First-principles data

- SbNbO₄ (No. 65): PBEsol V/N 13.3 Å³/atom; vs measured: SbNbO4 (Pna21): volume 13.47 Å³/atom (diffraction)
- Mg₅ZnO₆ (No. 65), -1% biaxial strain in the (001) plane: PET-OMat-S (machine-learned potential) V/N 9.6 Å³/atom
- hexagonal CdS: r²SCAN+rVV10 V/N 25.1 Å³/atom; vs measured: volume 25.12 Å³/atom (diffraction)
- HgCr2S4 (Fd-3m), -2% uniaxial strain along [001]: PBEsol V/N 18.7 Å³/atom
- Mn₂NiAuSb₂ (No. 160), -0.5% biaxial strain in the (0001) plane: PET-OMat-S (machine-learned potential) V/N 19.6 Å³/atom
- RuCu₃ (No. 225): PET-OMat-S (machine-learned potential) V/N 12.5 Å³/atom
- MoSiC₂ (No. 156): PBEsol V/N 11.4 Å³/atom
- alpha-B₂O₃: vdW-DF-C09 V/N 8.6 Å³/atom; vs measured: volume 9.05 Å³/atom (diffraction)